Sn3SiSe4 (Pmc21) by r2SCAN+rVV10 -> ΔHf -0.35 eV per atom
Mo2FeB2 (P4/mbm) by DFT (r2SCAN) -> ΔHf -0.46 eV per atom
Ag2SiTeO6 (R3) by r2SCAN+rVV10 -> mean atomic volume 12.1 A^3/atom
Cu2CdGaO4 (I-42m) by DFT (r2SCAN) -> ΔHf -1.15 eV per atom
Fe2AlB2 (I41/amd) by DFT (r2SCAN) -> K0 233 GPa; vs observed: Fe2AlB2 (Cmmm): bulk modulus 162.4 GPa (298 K, mechanical resonance)
Zn2PCl (P41212) by hybrid DFT (HSE06) -> total magnetic moment per atom 0.00 μ_B/atom
(01-12)-oriented HfCu2As2 surface (P-3m1) by DFT (r2SCAN) -> E_vac − EF 4.41 eV
(101)-oriented alpha-CuV2O6 surface (P-1) by r2SCAN+U+rVV10 -> E_surf 0.68 J m-2